Simulation summary

GW (G₀W₀@LDA) run on 2H-tungsten diselenide (space group P6_3/mmc, No. 194), -1% biaxial strain in the (0001) plane (remark: doubtful) finished: calculated band gap = 1.36 eV [experimental value: unstrained WSe2 (layer-type, P63/mmc): band gap 1.2 eV]
GW (G₀W₀@PBE) run on α-cesium chloride finished: calculated band gap = 7.55 eV [experimental value: band gap 8.3 eV (CsCl type, mostly low-temperature values)]
GW (G₀W₀@PBE) run on tetragonal BTO (space group P4mm, No. 99), +1% uniaxial strain along [100] finished: calculated band gap = 3.27 eV [experimental value: unstrained BaTiO3 (perovskite, P4mm): band gap 3.3 eV (approximate)]
rVV10 run on trigonal GST-147, -1.6% biaxial strain in the (0001) plane finished: calculated band gap = 0.21 eV [experimental value: GeSb4Te7 (amorphous): optical gap 0.5 eV (film, optical transmission)]
DFT-PBE run on TiNb2TaO8 (space group Pm), +1.2% biaxial strain in the (010) plane finished: calculated band gap = 0.00 eV
DFT-PBEsol run on zircon (ZrSiO4), -3% uniaxial strain along [110] finished: calculated band gap = 4.54 eV [experimental value: unstrained ZrSiO4 (I41/amd): band gap 7.1 eV (estimate from synchrotron-excited luminescence spectra)]
HSE06@PBE run on Zr3GeSi2N8 (space group Pm) finished: calculated band gap = 3.03 eV
DFT (r2SCAN) run on MoTiAgAl6 (space group P2), at 7.5 GPa finished: calculated band gap = 0.00 eV